First-principles data

Crystal  Symmetry  Case  Method  Remark  Result  experiment
Ga$_{3}$AlO$_{6}$  R3, rhombohedral  -  GGA-PBEsol  -  lattice parameter along the a axis 4.948 angstrom; unit-cell edge length c 13.34 angstrom  -
FeCoB$_{2}$  Pmn2$_{1}$, orthorhombic  neutral Co antisite on the B site (Co$_\text{B}$) (site 2 of 2), 32-atom cell  GGA-PBE  -  electronic density of states near the Fermi level (within about 0.4 eV) 0.717 states/eV per atom; degree of spin polarisation around E$_{F}$ -39.12 %; total spin magnetic moment of the cell 12.31 Bohr magnetons; largest atomic spin magnetic moment 1.551 Bohr magnetons  -
TaW2Mo3  Cmm2  (010) surface, 9.0 Å film  GGA-PBEsol  -  mean distance to the closest neighbouring atom 2.681 angstrom; film thickness (nucleus to nucleus) 6.922 angstrom; shortest interatomic distance 2.649 angstrom  -
Ru$_{2}$Cu$_{3}$Al$_{5}$  P4/mmm, tetragonal  -  LDA  doubtful  electronic density of states near the Fermi level (within about 0.4 eV) 0.346 states/eV per atom  -
hafnium silicate  F-43m, cubic  (110)-oriented surface, 11.7 Å film  LDA  -  ionization energy 5.83 eV  -
rock salt tin telluride  -  -  HSE03  -  theoretical band-gap energy 0.25 eV  band gap 0.3 eV (rock-salt, 0 K, direct)
YSc4In2N7  Cm  -  GGA-PBEsol  -  lattice parameter along the a axis 14.11 angstrom; b-axis length 3.253 angstrom; unit-cell edge length c 7.902 angstrom  -
alpha-Ta2C  P-3m1  (10-10) surface, 5.4 Å film  LDA  -  theoretical band-gap energy 0.00 eV  bulk Ta2C (P-3m1): band gap 0 eV (a metal, no gap)
orthorhombic ZnGeN2  Pna21  (010) surface, 9.7 Å film  GGA-PBE  -  ionization energy 5.97 eV  -
GeSi$_{6}$  Cm, monoclinic  Sb replacing Ge (Sb$_\text{Ge}$) (site 2 of 2), 1 in 6  AM05  doubtful: it includes the strain energy of another functional's geometry  substitutional energy 1.06 eV  -
FeSbO4  Cmmm  neutral Sb vacancy, 24-atom cell  r2SCAN0  doubtful  total spin magnetic moment of the cell 0.250 Bohr magnetons; largest atomic spin magnetic moment 3.908 Bohr magnetons  -
InAlZnO4  R3m  -  GGA-PBEsol  -  average volume per atom 11.2 A^3/atom  -
ScAlN$_{2}$  Cm, monoclinic  Ge replacing Al (Ge$_\text{Al}$) (site 1 of 2), 1 in 9  LAK  doubtful: it includes the strain energy of another functional's geometry  substitutional energy 3.94 eV  -
TaW$_{2}$  Fmmm, orthorhombic  (001)-oriented surface, 13.5 Å film  LDA  doubtful: it includes the strain energy of another functional's geometry  surface energy per unit area 3.62 J/m²  -
CdTiO3  R3c  -  GGA-PBE  -  average volume per atom 11.7 A^3/atom  CdTiO3 (Pna21): volume 11.03 Å³/atom (diffraction)
LuN  Fm-3m  (001) surface, 11.9 Å film  GGA-PBE  doubtful  theoretical band-gap energy 0.25 eV  bulk LuN (rock-salt, Fm-3m): band gap 1.6 eV
ruthenium dioxide  -  (100) thin film, about 11 Å thick, with Se for the outermost O  GGA-PBEsol  -  electronic density of states near the Fermi level (within about 0.2 eV) 0.502 states/eV per atom  -
HfTiO4  P21  -  GGA-PBE  -  average volume per atom 10.8 A^3/atom  -
CsKO  F-43m, cubic  (110)-oriented surface, 4.7 Å film  PBE+D3(BJ)  -  theoretical minimum direct band gap 1.016 eV  -
CrB-type calcium monosilicide  -  (100)-oriented surface, 13.5 Å film  GGA-PBEsol  -  surface energy per unit area 1.12 J/m²  -
TaMoN$_{2}$  P-3m1, trigonal  (10-10)-oriented surface, 4.9 Å film  LDA  -  surface energy per unit area 2.39 J/m²  -
HfZr$_{7}$N$_{8}$  C2/m, monoclinic  neutral Zr monovacancy (V$_\text{Zr}$) (site 4 of 4), 32-atom cell  r²SCAN  -  average outward relaxation of the first-neighbor shell around the defect 0.098 angstrom; maximum change in position of a host atom 0.126 angstrom  -
Nb$_{3}$V$_{3}$As$_{2}$  R32, rhombohedral  -  GGA-PBE  -  electronic density of states near the Fermi level (within about 0.4 eV) 0.665 states/eV per atom  -
CsBrF  I4/mmm, tetragonal  (110)-oriented surface, 9.1 Å film  GGA-PBEsol  -  mean distance to the closest neighbouring atom 2.571 angstrom; film thickness (nucleus to nucleus) 6.253 angstrom; shortest interatomic distance 2.406 angstrom  -
AlGa$_{2}$P$_{2}$As  Imm2, orthorhombic  -  GFN1-xTB (tight binding)  -  average volume per atom 22.3 A^3/atom  -
TaWMoP$_{3}$  P3m1, trigonal  neutral native Ta interstitial (Ta$_\text{i}$), 24-atom cell  WC  -  electronic density of states near the Fermi level (within about 0.4 eV) 0.453 states/eV per atom  -
CaF2-type platinum dialuminide  -  (111)-oriented surface, 3.4 Å film  GGA-PBEsol  doubtful  electronic density of states near the Fermi level (within about 0.2 eV) 0.558 states/eV per atom  -
γ-Ge3N4  Fd-3m  neutral Ge vacancy (4-fold site), 28-atom cell, Ge-rich  MACE-MPA-0 (machine-learned potential)  -  defect formation enthalpy ΔH$_{f}$ 5.67 eV  -
ZrSi$_{5}$N$_{8}$  I-4, tetragonal  vanadium replacing Si (site 1 of 2), 1 in 10  GGA-PBE  -  unit-cell edge length c 6.666 angstrom; ⟨d⟩ from the doped site to its 4 NNs 1.901 angstrom; volumetric strain based on volume per atom 0.953 %  -
SiSn  R-3m, rhombohedral  (10-11)-oriented surface, 10.7 Å film, hydrogen-capped  GGA-PBEsol  -  distance between the slab's top and bottom atomic planes, not counting H 9.820 angstrom; smallest separation between two non-hydrogen atoms 2.367 angstrom  -
Sr$_{2}$CN$_{2}$Cl$_{2}$  C2/m, monoclinic  -  GGA-PBEsol  -  theoretical minimum direct band gap 4.674 eV  -
Hf$_{4}$C$_{3}$N  R-3m, rhombohedral  (11-20)-oriented surface, 8.2 Å film  GGA-PBE  -  electronic density of states near the Fermi level (within about 0.2 eV) 0.285 states/eV per atom  -